Calculated properties

We ran r2SCAN+rVV10 on RbAsO2 in Pbcm and found that its magnetization M is 0.00 Bohr magnetons per atom. When cubic SrF2 in Fm-3m is calculated with r²SCAN, the theoretical energy gap is 7.60 eV. We ran r2SCAN+rVV10 on CaClO2Sb in P2_1/m and found that its formation energy from the elements is -2.34 eV per atom. When the tetravanadium heptoxide (120) surface in P-1 is calculated with r²SCAN, the surface energy is 1.03 J/m2. We ran r2SCAN+rVV10 on the rocksalt lead(II) telluride (210) surface in Fm-3m and found that its surface energy is 0.43 J/m2. We ran r2SCAN+rVV10 on the AsSeSi (100) surface in C2/m and found that its surface energy is 0.16 J/m2. We ran r2SCAN+rVV10 on the N2Sn2Th3 (40-1) surface in C2/m and found that its surface energy is 1.00 J/m2. We ran r²SCAN on anti-ThCr2Si2-type BiGd2O2 and found that its largest local moment is 6.85 μB, its magnetic polarization J is 0.00 T, its abs(P(E_F)) is 0.00 % and its E(lowest non-FM order) − E(FM) is -8 meV per magnetic atom. We ran r²SCAN on MgBe2Te3 in Cmc21 and found that its volume is 26.0 Å3/atom. We ran r²SCAN on GeSi2Ti5 in Cmcm and found that its incompressibility is 145 GPa. We ran r²SCAN on Fe2KS3 in Cmcm and found that its magnetization M is 0.00 Bohr magnetons per atom. When the (021) surface of Y3Ir in Pnma is calculated with r²SCAN (remark: perhaps lowered by a distortion), the surface energy is 1.10 J/m2. When CoMn3P4 in Pm is calculated with r²SCAN, the incompressibility is 124 GPa. We ran r²SCAN on Ir2LaSi2 in P4/nmm and found that its shear modulus μ is 70 GPa and its Young's modulus E is 186 GPa. When AgCu8 in I4/mmm is calculated with r²SCAN, the volume is 12.1 Å3/atom. We ran r²SCAN on Ba3P14 in P21/c and found that its incompressibility is 23 GPa. We ran r²SCAN on BiRu2O7 in I212121 and found that its magnetization M is 0.00 Bohr magnetons per atom. When NiHf2N2 in I4/mmm is calculated with r²SCAN, the magnetization M is 0.00 Bohr magnetons per atom. When GaAl7N8 in Cm is calculated with r²SCAN, the magnetization M is 0.00 Bohr magnetons per atom. We ran HSE on wurtzite LaN in P63mc and found that its theoretical energy gap is 2.17 eV. We ran r²SCAN on CdMg5O6 in C2/m and found that its shear modulus μ is 108 GPa and its Young's modulus E is 265 GPa. We ran r²SCAN on the CaO4Sr (10-1) surface in C2 and found that its ionisation energy is 4.73 eV. We ran r2SCAN+DMFT at 600 K on In3O6V in R3 (double counting: following, bands: r2scan, kelvin: 600) and found that its magnetic-ion contribution to the states at the poorer edge of the DMFT gap (0 if there is no gap or a wide band sets it) is 77 %. We ran r²SCAN on Al6FeGa2 in P-62m and found that its largest local moment is 0.93 μB, its magnetic polarization J is 0.00 T, its abs(P(E_F)) is 0.00 % and its E(lowest non-FM order) − E(FM) is -18 meV per magnetic atom. When the Ba2Cr2F11Tl (102) surface in I4/mmm is calculated with r2SCAN+U, the surface energy is 0.41 J/m2. We ran r2SCAN+rVV10 on the GeSb4Se4 (10-12) surface in P-3m1 and found that its surface energy is 0.48 J/m2. We ran r²SCAN on PdSSe in P2_12_12_1 and found that its volume is 21.6 Å3/atom. We ran HSE on NaYS2 in R-3m and found that its theoretical energy gap is 3.27 eV. When NaYS2 (R-3m) is measured, the optical gap is 4.01 eV (at room temperature, from photoluminescence excitation spectra, on an Eu-doped single crystal). When O4TiV2 in Fd-3m is calculated with r2SCAN+U+rVV10, the largest local moment is 2.12 μB, the magnetic polarization J is 0.00 T and the E(lowest non-FM order) − E(FM) is -218 meV per magnetic atom. We ran r²SCAN on O6U2Y in Immm and found that its formation energy from the elements is -3.75 eV per atom. When AsCaGa in Pnma is calculated with r²SCAN, the crystal density is 4.38 g/cm³, the energy above the convex hull of competing phases is 22 meV per atom, the E_coh per atom is 3.53 eV per atom and the total density of states (TDOS) at E_F is 0.08 per eV per atom. When the B2CrO6Sc (10-14) surface in R-3 is calculated with r²SCAN, the ionisation energy is 6.23 eV.